Calculated properties

Calculations on CoFe3Ni8 [#47] with EAM (force field) yield a bulk modulus of 160 GPa.
With r2SCAN, we obtain for BiRh2 [#225] a bulk modulus of 148 GPa.
Calculations on lithium bismuthide [#194] with PBEsol yield a bulk modulus of 25 GPa.
Calculations on GaN2Y [#123] with PET-MAD-S 1.6 (machine-learned potential) yield a bulk modulus of 179 GPa.
Calculations on AlAs2Ga [#156] with PBEsol yield a bulk modulus of 71 GPa.
With PBE+D3(BJ), we obtain for AgLi3 [#139] a bulk modulus of 32 GPa.
In experiments on Ta (Im-3m) at ambient pressure, the bulk modulus is 200 GPa (300 K). Calculations on Ta [Im-3m] (at 2 GPa) with EAM (force field) yield a bulk modulus of 201 GPa.
In experiments on HgSe (F-43m), the bulk modulus is 51.6 GPa (zinc blende, high-pressure elastic constant measurement). With PBEsol, we obtain for tiemannite (mercury selenide) a bulk modulus of 52 GPa.
Measurements on MnS (alabandite, Fm-3m) find a bulk modulus of 72 GPa (powder, isothermal, static compression). With MACE-MPA-0 (machine-learned potential), we obtain for manganese sulfide [#166] a bulk modulus of 54 GPa.
Experimentally, InN (Fm-3m) has a bulk modulus of 170 GPa. Calculations on rock-salt InN [Fm-3m] with MACE-MPA-0 (machine-learned potential) yield a bulk modulus of 171 GPa.
When La (Fm-3m) is measured, the bulk modulus is 24.8 GPa (fcc). With LDA, we obtain for beta-lanthanum a bulk modulus of 29 GPa.
Calculations on InS [P63/mmc] (at 2 GPa) with PET-OMat-S+D3(BJ) (machine-learned potential) yield a bulk modulus of 46 GPa.
With PBE, we obtain for Al2AsSb [#160] (at 2 GPa) a bulk modulus of 64 GPa.
With MACE-MPA-0 (machine-learned potential), we obtain for MnFe6Pt [P4/mmm] a bulk modulus of 131 GPa.
With PBE, we obtain for InAlPSb [Pmm2] a bulk modulus of 55 GPa.
Calculations on Bi2In5P3 [#119] (on the lattice of In5P3Sb2) with r2SCAN yield a bulk modulus of 61 GPa.
Calculations on SrHfO2 [R3m] with MACE-MPA-0 (machine-learned potential) yield a bulk modulus of 71 GPa.
With rigid-ion Morse (force field), we obtain for SnGeO4 [Cmmm] a bulk modulus of 247 GPa.
When CuInS2 (chalcopyrite, I-42d) is measured, the bulk modulus is 71.1 GPa. Calculations on copper indium sulfide [#194] with PBEsol+U yield a bulk modulus of 67 GPa.
Calculations on Al3As2P [Cmc21] with MACE-MPA-0 (machine-learned potential) yield a bulk modulus of 86 GPa.
In the lab, Li2S (Fm-3m) shows a bulk modulus of 41 GPa. Calculations on cubic lithium sulfide with PET-OMat-S+D3(BJ) (machine-learned potential) yield a bulk modulus of 47 GPa.
With PET-OMat-S (machine-learned potential), we obtain for Co2GaNNi [#123] a bulk modulus of 196 GPa.
Calculations on Ag2PS4Tl [#121] with PET-OMat-S (machine-learned potential) yield a bulk modulus of 37 GPa.
Calculations on Cd3Hg3S5Se [#156] with Stillinger-Weber (force field) yield a bulk modulus of 62 GPa.
With PET-MAD-S 1.6 (machine-learned potential), we obtain for P4PdZn [#7] a bulk modulus of 96 GPa.
With PET-OMat-S (machine-learned potential), we obtain for ScWC2 [P63/mmc] a bulk modulus of 232 GPa.
Calculations on C5Nb4Ta [#187] with PET-OMat-S (machine-learned potential) yield a bulk modulus of 267 GPa.
With MACE-MPA-0 (machine-learned potential), we obtain for Li6CdCl8 [Fm-3m] a bulk modulus of 32 GPa.
Calculations on titanium orthosilicate [#216] with rigid-ion Morse (force field) yield a bulk modulus of 109 GPa.
With SevenNet-l3i5 (machine-learned potential), we obtain for In6As2PSb3 [P31m] a bulk modulus of 43 GPa.
In experiments on HfN (Fm-3m), the bulk modulus is 306 GPa (rock salt, from single-crystal elastic constants). With PBEsol, we obtain for rock-salt hafnium nitride [#225] a bulk modulus of 294 GPa.
With PET-OMat-S (machine-learned potential), we obtain for Si4Ti3V [#47] a bulk modulus of 139 GPa.